V₂Ta₂RaO₁₁ (#166)
functional: r2SCAN
V/N: 16.1 Å³/atom

YRh3Si2 (Imma)
functional: r2SCAN
V/N: 15.7 Å³/atom

Y8P3NS3 (R-3m)
functional: r2SCAN
V/N: 22.4 Å³/atom

PaPuBr6 (C2/m)
functional: r2SCAN+rVV10
V/N: 36.0 Å³/atom

YPmNa₂S₄ (#10)
functional: r2SCAN
V/N: 23.4 Å³/atom

KCuMnS2 (Cmme)
functional: r2SCAN
V/N: 21.7 Å³/atom

VCsP₂O₇ (#14)
functional: r2SCAN+U
V/N: 14.3 Å³/atom
experimental value: volume 14.11 Å³/atom (diffraction)

Cs₈H₃Br₄Cl (#166)
functional: r2SCAN+rVV10
V/N: 40.7 Å³/atom

NiLiP₄O₁₂ (#9)
functional: r2SCAN+U
V/N: 12.4 Å³/atom

MnCs₃Cl₇ (#127)
functional: r2SCAN+U+rVV10
V/N: 30.9 Å³/atom

Ir₂Sm₃Si₂ (#63)
functional: r2SCAN
V/N: 20.8 Å³/atom
experimental value: volume 20.58 Å³/atom (diffraction)

CaAl2TiO6 (C2/c)
functional: r2SCAN
V/N: 12.5 Å³/atom

CsK3Sb2O5 (Cm)
functional: r2SCAN
V/N: 22.7 Å³/atom

ZnRh₂Nb (#139)
functional: r2SCAN
V/N: 14.6 Å³/atom

CsScSe₂O₆ (#62)
functional: r2SCAN
V/N: 17.4 Å³/atom
experimental value: volume 17.12 Å³/atom (298 K, diffraction)

TcCs₂OF₅ (#107)
functional: r2SCAN
V/N: 20.9 Å³/atom

UTlK₂Cl₈ (#10)
functional: r2SCAN+U
V/N: 36.0 Å³/atom

Nb₄InTe₈ (#44)
functional: r2SCAN+rVV10
V/N: 27.9 Å³/atom

Cu2Co3PdSe8 (R3m)
functional: r2SCAN
V/N: 18.3 Å³/atom

Ga₂MnNb₃C₂ (#156)
functional: r2SCAN
V/N: 13.9 Å³/atom

C15H12N4OS (P-1)
functional: r2SCAN+rVV10
V/N: 9.4 Å³/atom

Ga₃In₄Ba (#123)
functional: r2SCAN
V/N: 25.6 Å³/atom

PuY₂TlO₈ (#65)
functional: r2SCAN
V/N: 14.6 Å³/atom

MgB₂S₄ (#14)
functional: r2SCAN
V/N: 17.8 Å³/atom

Ca8Ir2Ga (C2/m)
functional: r2SCAN
V/N: 29.3 Å³/atom

Zn₂Cu₉Ba₃ (#71)
functional: r2SCAN
V/N: 19.8 Å³/atom

Sn₃Ba₁₄As₁₂ (#146)
functional: r2SCAN+rVV10
V/N: 33.6 Å³/atom

Gd2Co7-type Fe₇Th₂
functional: r2SCAN
V/N: 16.0 Å³/atom
experimental value: Fe7Th2 (P63/mmc): volume 16.08 Å³/atom (diffraction)

MoYBa₂O₆ (#14)
functional: r2SCAN+U
V/N: 14.9 Å³/atom

Y2NiGa8 (P4/mmm)
functional: r2SCAN
V/N: 17.9 Å³/atom

α-BiB₃O₆ (#5)
functional: r2SCAN
V/N: 11.4 Å³/atom
experimental value: volume 11.13 Å³/atom (diffraction)

Al₄Co₄Y₃ (#217)
functional: r2SCAN
V/N: 17.5 Å³/atom